Calculations on InCu₂BTe₂Se₂ in P1, no. 1 with r2SCAN+D4 yield a calculated smallest direct gap of 0.937 eV.

With r²SCAN, we obtain for CuKH₂ in C2/m, no. 12 (uniaxial strain ε = +2% along [001]) a calculated smallest direct gap of 1.771 eV.

With WC, we obtain for K₃RbO₂ in P4̄m2, no. 115 a calculated smallest direct gap of 1.728 eV.

With HSE06, we obtain for LaLi₂NaSb₂ in P3̄m1, no. 164 a calculated smallest direct gap of 1.367 eV.

With r²SCAN, we obtain for CuNaS in F4̄3m, no. 216 a calculated smallest direct gap of 0.602 eV.

With LDA, we obtain for AgBS₂ in P2₁, no. 4 a calculated smallest direct gap of 1.211 eV.

With DSH, we obtain for SnAgCsCl₆ in P312, no. 149 a calculated smallest direct gap of 6.041 eV.

Calculations on Li₂GeSSe₂ in Imm2, no. 44 with HSE06 yield a calculated smallest direct gap of 1.267 eV and a reciprocal of the direction-averaged inverse hole effective mass of 0.752 m_e.

Measurements on HgTe (F-43m) at ambient pressure find a band gap of 0 eV (a semimetal, at an unstated temperature). Calculations on coloradoite (HgTe) (under 4 GPa) with HSE06 yield a calculated smallest direct gap of 0.195 eV.

Experimentally, CdS (F-43m) has a band gap of 2.4 eV (zincblende, 300 K, direct). Calculations on zinc-blende CdS in F4̄3m, no. 216 with TASK yield a calculated smallest direct gap of 2.553 eV.

With revPBE0, we obtain for Al₄GaInP₆ in P3m1, no. 156 (biaxially strained by -3% in the (0001) plane, cell otherwise fixed) a calculated smallest direct gap of 3.398 eV.

Calculations on PtK₂C₂ in P3̄m1, no. 164 with rSCAN yield a calculated smallest direct gap of 1.132 eV.

Calculations on TiGeN₂O in Cc, no. 9 with CAM-B3LYP+SOC yield a calculated smallest direct gap of 7.129 eV.

Measurements on unstrained GaLaO3 (Pnma) find a band gap of 4.4 eV. Calculations on rhombohedral GaLaO₃ (uniaxial strain ε = -3% along [0001]) with DD-RSH-CAM yield a calculated smallest direct gap of 6.610 eV.

With HISS, we obtain for CN in Pnnm a calculated smallest direct gap of 7.140 eV.

Experimentally, Ga0.5In0.5Sb (alloy, F-43m) has a band gap of 0.43 eV. With TASK, we obtain for CuAu-ordered GaInSb₂ in P4̄m2, no. 115 a calculated smallest direct gap of 0.288 eV.

With r²SCAN, we obtain for NaGeP in P3m1 a calculated smallest direct gap of 1.904 eV.

Calculations on Ga4PAs2Sb in R3m with HSE06 yield a calculated smallest direct gap of 0.448 eV.

With sX-LDA, we obtain for GaAlPBi in Pmm2 (on the lattice of GaAlPSb) (remark: doubtful: the gap is so narrow that the bands may be crossed or inverted) a calculated smallest direct gap of 0.092 eV.

With LDA (VWN), we obtain for Sn₃S₂Se₄ in P3̄m1, no. 164 a calculated smallest direct gap of 0.963 eV.

Experimentally, unstrained SrO (NaCl type, Fm-3m) has a smallest direct gap of 5.79 eV (single crystal, 2 K, direct gap at X point). Calculations on rock-salt SrO (biaxially strained by +2.4% in the (110) plane, cell otherwise fixed) with HSE12s yield a calculated smallest direct gap of 5.116 eV.

Calculations on γ-CsPbI3 in Pnma (-1.6% uniaxial strain along [100]) with HSE06 yield a calculated smallest direct gap of 3.285 eV.

Calculations on MoLuO₄Cl in P1̄, no. 2 with HSE06 yield a calculated smallest direct gap of 4.395 eV.

With HSE06, we obtain for MgPb₄S₅ in R3̄m, no. 166 a calculated smallest direct gap of 1.069 eV.